PdCu4 (P42/m): theory against experiment

Lattice constant c: experiment: 7.328 Å (diffraction) | calculated: r2SCAN meta-GGA 7.187 Å; DFT (PBEsol) 7.157 Å
Volume: experiment: 12.44 Å³/atom (diffraction) | calculated: r2SCAN meta-GGA 12.22 Å³/atom; DFT (PBE) 12.71 Å³/atom; EAM (force field) 12.52 Å³/atom; DFT (PBEsol) 12.07 Å³/atom; MEAM (force field) 12.01 Å³/atom; MACE-MPA-0 (machine-learned potential) 12.79 Å³/atom; PET-MAD-S 1.6 (machine-learned potential) 12.25 Å³/atom
Lattice constant a: experiment: 5.826 Å (diffraction) | calculated: r2SCAN meta-GGA 5.821 Å; DFT (PBEsol) 5.807 Å